First-principles data

Task: estimate the DFT (r2SCAN) result for PbCdNa$_{2}$ (F$\bar{4}$3m, cubic).
Answer: V/N 25 Å3/atom
Measurements on it find a volume of 25.22 Å³/atom (diffraction).

Task: estimate the r2SCAN+rVV10 result for ThAsTe (P4/nmm, tetragonal).
Answer: V/N 27 Å3/atom

Task: estimate the DFT (PBEsol) result for RbKBF$_{5}$ (P3m1, trigonal).
Answer: V/N 16 Å3/atom

Q: What does a calculation of effective masses (r2SCAN on HSE06+D3's structure, without spin-orbit coupling) give for InAlSe3 (Cmc21)?
A: The average effective mass of holes is 0.77 m0, the conduction-band density of states effective mass is 0.23 m0, the lightest principal electron mass is 0.20 m0, the largest principal value of the conduction-band effective mass tensor is 0.31 m0, the CB to CB+1 separation ΔE at the CBM k-point is 1.02 eV and the DOS effective mass m$_{d}$* for holes is 2.70 m0.